First-principles data

1. Sr3Ni2O6 (R-3c, #167): r2SCAN+U (remark: the magnetic order is undecided) magnetization M 0.00 μ_B/atom
2. HfTa2V6 (P-3m1, #164): GGA-PBE theoretical band-gap energy 0.00 eV
3. Dy2O2BrCl (P4/nmm): GGA-PBE calculated density 6.44 g/cc, energy relative to competing phases 22 meV atom⁻¹
4. RbKS (Pnma, #62): r²SCAN volume per atom 32.5 Å3/atom
5. half-Heusler LuNiBi (F-43m): r²SCAN magnetization M 0.00 μ_B/atom
6. Mg2Mn4As3 (P4/nmm, #129): r²SCAN volume per atom 16.9 Å3/atom
7. Cs2Pt3S4 (Fmmm, #69): r2SCAN+rVV10 volume per atom 26.2 Å3/atom [experimental value: volume = 26.22 Å³/atom (diffraction)]
8. SrCu2O4 (Fmmm, #69), NM calculation: r²SCAN ΔH_f -1.44 eV atom⁻¹
9. NbRhSn half-Heusler: GGA-PBE volume per atom 19.8 Å3/atom [experimental value: volume = 19.21 Å³/atom (diffraction)]
10. Y3RuAl3Ge2 (P-62m, #189): GGA-PBE magnetization M 0.00 μ_B/atom
11. boron oxyfluoride (P21, #4): r2SCAN+rVV10 calculated density 2.29 g/cc, energy relative to competing phases 23 meV atom⁻¹, atomisation energy per atom 6.10 eV atom⁻¹
12. LiMnP (P4/nmm, #129): r2SCAN linear response Curie-Weiss temperature from linear response -3882 K